r2SCAN meta-GGA gives Ga4Al4P5As3 (Cm) an a-axis lattice constant of 25.69 Å, a lattice parameter b of 3.920 Å and a unit-cell edge length c of 6.789 Å. r2SCAN meta-GGA predicts that CsO3Cl (P21/m) has an a-axis lattice constant of 5.193 Å, a lattice parameter b of 6.016 Å, a unit-cell edge length c of 7.326 Å and a β (conventional cell) of 107.0 °. DFT (PBEsol) gives Pb_Al in alpha-LiAlO2 (R-3m) (under -0.75% of biaxial strain in the (0001) plane ({111} on the underlying cubic axes), 1 in 7) an a-axis lattice constant of 2.782 Å, a unit-cell edge length c of 14.64 Å, a mean distance between the dopant and its 6 nearest neighbours of 2.197 Å and a relative variation of the volume per atom of 3.001 %. DFT (PBEsol) gives MgCdSe2 (magnesium cadmium selenide) (R-3m) an a-axis lattice constant of 3.929 Å, a unit-cell edge length c of 19.20 Å, a volumetric mass density of 5.721 g/cm³, a mean nearest-neighbour distance of 2.759 Å and a minimum interatomic distance of 2.743 Å. r2SCAN meta-GGA gives Li5NCl2 (R-3m) an a-axis lattice constant of 3.623 Å and a unit-cell edge length c of 28.56 Å. DFT (PBEsol) predicts that Co_Fe (site 1 of 3) in Y-Fe compound YFe3 (R-3m) (3.7% Co) has an a-axis lattice constant of 4.989 Å, a unit-cell edge length c of 23.81 Å, a mean distance between the dopant and its 7 nearest neighbours of 2.476 Å and a relative variation of the volume per atom of 0.168 %. DFT (PBEsol) gives Zn_Al (next to 2 Al and 1 In) in La-Al-In compound La2Al3In (Pmm2) (4.17% Zn) an a-axis lattice constant of 3.830 Å, a lattice parameter b of 4.686 Å, a unit-cell edge length c of 8.137 Å, a mean distance between the dopant and its 3 nearest neighbours of 2.679 Å and a relative variation of the volume per atom of -0.052 %. DFT (PBE) gives the Sr-Au-Bi compound SrAuBi (P63/mmc) an a-axis lattice constant of 4.898 Å, a unit-cell edge length c of 8.888 Å, a volumetric mass density of 8.878 g/cm³, a mean nearest-neighbour distance of 3.084 Å and a minimum interatomic distance of 2.828 Å. In the lab, SrAuBi (P63/mmc) shows a = 4.792, c = 8.674 Å (295 K, X-ray diffraction). DFT (PBEsol) predicts that a 2D sheet of WMoS3Te has an a-axis lattice constant of 3.234 Å, a lattice parameter b of 5.553 Å, a mean nearest-neighbour distance of 2.440 Å, a thickness between the outermost atoms of 3.492 Å and a mean nearest-neighbour (NN) distance of sulfur for a coordination number of 3 of 2.400 Å. DFT (PBEsol) predicts that SnGeSi (P3m1) has an a-axis lattice constant of 4.144 Å and a unit-cell edge length c of 20.57 Å. DFT (PBE) predicts that B_C in Si2GeC (P63mc) (1 in 8) has an a-axis lattice constant of 3.471 Å, a unit-cell edge length c of 11.95 Å, a mean distance between the dopant and its 4 nearest neighbours of 2.063 Å and a relative variation of the volume per atom of 0.645 %. r2SCAN meta-GGA gives a 2D sheet of SbAsO4 an a-axis lattice constant of 4.856 Å, a lattice parameter b of 6.980 Å and a thickness between the outermost atoms of 3.295 Å.